formula & space group & system & method & remark & calculated bandgap [eV] & lab value \\
\hline
Ga2Al3AsSb4 & Cm & uniaxial strain ε = +1% along [010] & sX-LDA & - & 0.80 & - \\
Ti6MnCo & Fmmm & - & PBEsol & - & 0.00 & - \\
CdSc2SnO6 & R3 & uniaxial strain ε = -1% along [0001] & GLLB-SC & - & 4.95 & - \\
CsGaSe2 & C2/c & - & HSE06 & - & 3.52 & - \\
Mg6SeS2Te3 & P31m & (0001)-plane biaxial strain: +1% & HSE06 & - & 2.49 & - \\
In4GaN5 & I4/m & uniaxial strain ε = +1.6% along [100] & HSE06 & - & 1.16 & Ga0.2In0.8N (alloy, P63mc): band gap 0.98 eV (film, 10 K, photoluminescence) \\
C3ClN & P2_1/m & at 3 GPa & HSE06+D3 & - & 4.53 & - \\
Al7As4Sb3 & R3 & +2.4% uniaxial strain along [0001] & DD-RSH-CAM & - & 1.82 & Al7As4Sb3 (alloy, F-43m): band gap 1.64 eV (film, photocurrent spectrum) \\
Ti3Ni3PtP4 & Cm & - & HSE06 & - & 1.00 & - \\
HfPdMn & I4mm & - & PBEsol+DMFT & not the ground state & 0.00 & - \\
Ge2SeTe & Cm & - & QSGW & - & 0.71 & - \\
Pd4InGa5 & Cm & - & AM05 & - & 0.00 & - \\
VWS3Se & R3m & - & r2SCAN+D3(BJ) & - & 0.00 & - \\
K3NiO2 & P4_2/mnm & (110)-plane biaxial strain: -1% & PBEsol & - & 0.00 & - \\
CoNi4Si10 & C2/m & uniaxial strain ε = -1% along [001] & r2SCAN & - & 0.00 & - \\
CoAgInBi & Pmn2_1 & uniaxial strain ε = -2.25% along [100] & LDA & - & 0.00 & - \\
RhCo3Ag3Cu & P-4m2 & - & TM & - & 0.00 & - \\
Y4PAsSb2 & P2/m & - & r2SCAN-L & - & 0.00 & - \\
PbTiAs2O8 & C2/m & (010)-plane biaxial strain: +1.5% & MGGAC & - & 3.09 & - \\
AuBi & P2_1/m & - & WC & - & 0.00 & - \\
CsAuS2O8 & P-1 & lattice parameters set to RbAuS2O8 values & GW (G0W0 from HSE06) & - & 5.45 & - \\
Ca3HfMn2O9 & P-3m1 & lattice parameters set to Sr3HfMn2O9 values & HSE06 & - & 3.15 & - \\
ZrSnSe2S2 & P-4 & (110)-plane biaxial strain: +1.6% & HSE06@PBE & - & 2.04 & - \\
Pb2CdSnS4 & P4mm & (001)-plane biaxial strain: +1.5% & HSE06 & - & 0.46 & - \\
HfScZn4 & P6_3mc & - & PBEsol & - & 0.00 & - \\
Mg4HgS5 & R-3m & - & BLYP & - & 1.08 & - \\
Sc2S2Te & Immm & - & PBEsol & - & 0.47 & - \\
CaBiSe2Br & C2/m & (001)-plane biaxial strain: -0.75% & N12 & - & 1.58 & - \\
HfZr3STe7 & P3m1 & at 6 GPa & rev-vdW-DF2 & - & 0.00 & - \\
GeTiSe3 & R-3 & at 4.5 GPa & sX-LDA & doubtful: a missing or small moment may come from starting with too little spin, or none & 0.00 & - \\
Sc4Ru & I4/m & - & WC & - & 0.00 & - \\
C6Br4O6Ru2 & C2/m & under +2.4% shear between [100] and [010] & r2SCAN+D3(BJ) & - & 2.59 & - \\